SrNi2Ge2 (I4/mmm): theory against experiment

### Superconducting temperature
| source | value | notes |
|---|---|---|
| r2SCAN | 3.4 K | calculated |
| r2SCAN, by McMillan's formula | 3.8 K | calculated |
| r2SCAN, by Allen and Dynes formula | 4 K | calculated |
| experiment | 0.87 K | ThCr2Si2 type, polycrystal, transition midpoint, resistivity |
| experiment | 0.92 K | ThCr2Si2 type |

### Debye temperature
| source | value | notes |
|---|---|---|
| PBEsol | 315.5 K | calculated |
| r2SCAN | 310 K | calculated |
| experiment | 287 K | ThCr2Si2-type body-centered tetragonal, ceramic, calorimetric, thermal relaxation calorimetry |
| experiment | 274 K | ThCr2Si2-type body-centered tetragonal, ceramic, calorimetric, thermal relaxation calorimetry |

### Lattice constant a
| source | value | notes |
|---|---|---|
| r2SCAN | 4.143 Å | calculated |
| PBE | 4.199 Å | calculated |
| PBEsol | 4.131 Å | calculated |
| experiment | 4.17 Å | - |
| experiment | 4.16 Å | ThCr2Si2-type body-centered tetragonal, X-ray powder diffraction |
| experiment | 4.181 Å | powder XRD |

### Band gap
| source | value | notes |
|---|---|---|
| RPBE | 0.00 eV | calculated |
| vdW-DF-cx | 0.00 eV | calculated |
| rSCAN | 0.00 eV | calculated |
| AM05 | 0.00 eV | calculated |
| HSE06 | 0.00 eV | calculated |
| r2SCAN | 0.00 eV | calculated |
| HISS | 0.00 eV | calculated |
| PBEsol+DMFT | 0.00 eV | calculated |
| PBEsol | 0.00 eV | calculated |
| r2SCAN+rVV10 | 0.00 eV | calculated |
| revTPSS | 0.00 eV | calculated |
| PBE | 0.00 eV | calculated |
| r2SCAN+SOC | 0.00 eV | calculated |
| LDA | 0.00 eV | calculated |
| experiment | 0 eV | ThCr2Si2 type, a metal, no gap |

### Lattice constant c
| source | value | notes |
|---|---|---|
| PBEsol | 10.16 Å | calculated |
| r2SCAN | 10.36 Å | calculated |
| PBE | 10.35 Å | calculated |
| experiment | 10.187 Å | ThCr2Si2-type body-centered tetragonal, X-ray powder diffraction |